{"formula": "rhombohedral Al2B2CaO7", "sg": "R-3c", "xc": "DFT (r2SCAN)", "bulk modulus [GPa]": 110}
{"formula": "tetragonal Fe3Ir2", "sg": "I4/mmm", "xc": "DFT (r2SCAN)", "volume [Å³ per atom]": 13}
{"formula": "triclinic Mg4N4Ti", "sg": "P-1", "xc": "G₀W₀@r2SCAN", "computed excess of the least direct gap over the band gap by G0W0, before the exciton [eV]": 0.15}
{"formula": "monoclinic CrO7P2 (001)", "sg": "P21", "xc": "DFT (r2SCAN)", "ionization potential [eV]": 8.9}
{"formula": "tetragonal GeIn2Se", "sg": "P-4m2", "xc": "hybrid DFT (HSE06)", "computed least direct gap [eV]": 0.24}
{"formula": "triclinic Ag4Hg3Se9Sn2", "sg": "P1", "xc": "r2SCAN+rVV10", "energy of formation [eV per atom]": -0.2}
{"formula": "tetragonal AuGaI4", "sg": "I-4", "xc": "G0W0 with the Bethe-Salpeter equation (from r2SCAN)", "computed optical gap by G0W0 and the Bethe-Salpeter equation [eV]": 2.96, "energy of the lowest direct exciton by G0W0 and the Bethe-Salpeter equation [eV]": 2.96, "computed binding energy of the exciton that the optical gap counts [eV]": 0.23}
{"formula": "trigonal BaK2MnO8V2 (10-11)", "sg": "P-3m1", "xc": "DFT (r2SCAN)", "surface energy [J/m²]": 0.7}
{"formula": "cubic Ga3N4Ti", "sg": "Pm-3m", "xc": "DFT (r2SCAN)", "energy of formation [eV per atom]": -0.5}
{"formula": "GdAuTe2", "sg": "P-421m", "xc": "hybrid DFT (HSE06)", "computed least direct gap [eV]": 0.90}
{"formula": "rhombohedral As2Ba2O8Sr", "sg": "R-3m", "xc": "DFT (r2SCAN)", "volume [Å³ per atom]": 15}
{"formula": "orthorhombic Fe3Ga4Sc2", "sg": "Fmmm", "xc": "DFT (r2SCAN)", "volume [Å³ per atom]": 15}
{"formula": "orthorhombic FeLi2O3Rb", "sg": "Cmcm", "xc": "r2SCAN+U", "volume [Å³ per atom]": 13}
{"formula": "Li5IrZn2", "sg": "Pbam", "xc": "DFT (r2SCAN)", "bulk modulus [GPa]": 44}
{"formula": "orthorhombic FeHoO3", "sg": "Pnma", "xc": "r2SCAN+U", "energy of formation [eV per atom]": -2.9, "experiment": "formation enthalpy -1364 kJ/mol (298.15 K, solid-state electrochemical cells and DSC)"}
{"formula": "orthorhombic Cl3LiPb", "sg": "Cmcm", "xc": "hybrid DFT (HSE06)", "computed least direct gap [eV]": 4.92, "computed band gap with spin-orbit coupling [eV]": 4.15}
{"formula": "ilmenite NiO3Ti", "xc": "DFT (r2SCAN)", "energy of formation [eV per atom]": -2.5, "experiment": "formation enthalpy -1202 kJ/mol, or -2.492 eV/atom (298 K, Kubaschewski's thermochemical tables)"}
{"formula": "Na2Ni7O14", "sg": "P-1", "xc": "r2SCAN+U", "energy of formation [eV per atom]": -1.0}
{"formula": "perovskite CrO3Sc", "xc": "r2SCAN+U+rVV10", "bulk modulus [GPa]": 222}
{"formula": "cubic Laves phase Mo2Zr", "xc": "DFT (r2SCAN)", "energy of formation [eV per atom]": -0.1, "experiment": "formation enthalpy -17.4 kJ/mol (powder, high-temperature direct synthesis calorimetry)"}
{"formula": "tetragonal CaNi4P3 (101)", "sg": "P4/mmm", "case": "non-spin-polarized", "xc": "DFT (r2SCAN)", "work function [eV]": 2.9}
{"formula": "Li3FeO3", "sg": "Pnma", "xc": "r2SCAN+U", "largest atomic moment [μB]": 3.66, "magnetisation [T]": 0.00, "lead of parallel spins over the best other order [meV per magnetic atom]": -151}
{"formula": "L10 CuAu", "sg": "P4/mmm", "xc": "DFT (r2SCAN)", "computed band gap [eV]": 0.0}
{"formula": "MnAl3", "sg": "P-1", "case": "(011) surface", "xc": "DFT (r2SCAN)", "work function [eV]": 4.2}